Calculations on InNdNi₄ (space group F4̄3m) (compare: mixture) with RPBE (remark: 4f levels left out) yield an E_g (RPBE) of 0.00 eV.
With RPBE, we obtain for Ba₃OPd (space group Pnma) (compare: mixture) an E_g (RPBE) of 0.00 eV.
In experiments on RuSi (P213), the band gap is 0.31 eV (activated resistivity). Calculations on CsCl-type ruthenium monosilicide (space group Pm3̄m) (compare: structure) with RPBE yield an E_g (RPBE) of 0.00 eV.
Calculations on half-Heusler FeTeTi (compare: mixture) with RPBE yield an E_g (RPBE) of 1.00 eV.